Calculated properties

[LDA] Se1 Te1 Zr1 (P3m1): volume = 26.1 Å³ per atom
[PBEsol] body-centered cubic K (remark: doubtful): volume = 70.7 Å³ per atom [experiment: volume = 71.77 Å³/atom (66 K, diffraction)]
[GFN1-xTB (tight binding)] rutile TiO2 (P42/mnm): volume = 9.3 Å³ per atom [experiment: volume = 10.41 Å³/atom (diffraction)]
[PET-OMat-S (machine-learned potential)] Ni2 Pd1 Pt2 (Imm2): volume = 13.8 Å³ per atom
[PBE] Y4AsO4Cl (P2/m): volume = 17.4 Å³ per atom
[r²SCAN] Ga1 O6 Sc3 (R3), (112̄0) biaxial strain, ε = -1.5%: volume = 11.1 Å³ per atom
[LDA] Sn (P6₃/mmc): volume = 32.9 Å³ per atom [experiment: Sn (I41/amd): volume = 27.05 Å³/atom (diffraction)]
[PBE] rhombohedral Al₄C₃: volume = 11.7 Å³ per atom [experiment: volume = 11.42 Å³/atom (diffraction)]
[EAM (force field)] Ag1 Ni1 (R3̄m): volume = 14.6 Å³ per atom
[BLYP] Ga2 N1 P1 (R3m), pressure: 6 GPa: volume = 16.2 Å³ per atom
[PBE+SOC] cubic BP: volume = 11.7 Å³ per atom [experiment: volume = 11.68 Å³/atom (diffraction)]
[PBE+D3(BJ)] wurtzite InSb (P63mc): volume = 35.1 Å³ per atom [experiment: InSb (F-43m): volume = 34.12 Å³/atom (diffraction)]
[MS2] As1 Ba1 Li1 (P6̄m2): volume = 27.0 Å³ per atom
[PBEsol] Cu2 Zn1 Zr3 (Fd3̄m), pressure: 3 GPa: volume = 16.5 Å³ per atom
[PBEsol] TiPtSi (Pnma), +2% biaxial strain in the (010) plane: volume = 14.8 Å³ per atom
[PBEsol] BaSrIrO4 (I4mm), +1.2% biaxial strain in the (001) plane: volume = 14.5 Å³ per atom
[revPBE] rock salt PbTe (Fm3̄m): volume = 36.2 Å³ per atom [experiment: volume = 33.90 Å³/atom (diffraction)]
[PBEsol] Ge3 N8 Si3 (C2), (100) biaxial strain, ε = +3%: volume = 10.7 Å³ per atom
[PET-MAD-S 1.6 (machine-learned potential)] As1 Ga1 In1 Sb1 (R3m): volume = 28.6 Å³ per atom
[LDA] MgH2 (Imma), started as C2/m: volume = 16.2 Å³ per atom [experiment: MgH2 (P42/mnm): volume = 10.27 Å³/atom (diffraction)]
[rev-vdW-DF2] Ge8 S2 Se5 Te1 (Pm), uniaxial strain ε = +1% along [100]: volume = 23.7 Å³ per atom
[rev-vdW-DF2] Na2 S1 (P4₂/mnm): volume = 27.6 Å³ per atom [experiment: Na2 S1 (Fm-3m): volume = 23.39 Å³/atom (diffraction)]
[PBE] Cd1 O4 Zn3 (Pm): volume = 13.5 Å³ per atom
[SevenNet-l3i5 (machine-learned potential)] Ca1 K1 O6 Ta1 Zr1 (F4̄3m), pressure: 8 GPa: volume = 13.2 Å³ per atom
[r²SCAN] TiNi4Al (F-43m): volume = 11.9 Å³ per atom
[LDA] Sn1 Te2 (P3̄m1): volume = 29.7 Å³ per atom
[PBEsol] Pb2SnTiO6 (P4/mmm): volume = 12.8 Å³ per atom
[PBEsol] MoGeSi (I4mm), -1% biaxial strain in the (001) plane: volume = 13.9 Å³ per atom
[PET-MAD-S 1.6 (machine-learned potential)] stannite Cu₂CdSiTe₄: volume = 28.0 Å³ per atom
[PBE+D3(BJ)] demicheleite-(Cl) (BiSCl) (Pnma), (001) biaxial strain, ε = -1.5%: volume = 25.1 Å³ per atom [experiment: unstrained BiSCl (Pnma): volume = 25.33 Å³/atom (diffraction)]
[SevenNet-l3i5 (machine-learned potential)] Au3 In3 Ti2 (Amm2): volume = 19.3 Å³ per atom
[rev-vdW-DF2] C1 Ge1 Si1 Sn1 (P3m1): volume = 17.4 Å³ per atom